Calculated properties

* CdAg2GeTe2Se2 (C2, #5): r²SCAN ΔE_f -0.3 eV per atom
* InNi3 (P6_3/mmc, #194): GGA-PBEsol ΔE_f -0.1 eV per atom [experiment: formation enthalpy = -47.1 kJ/mol (at 298 K)]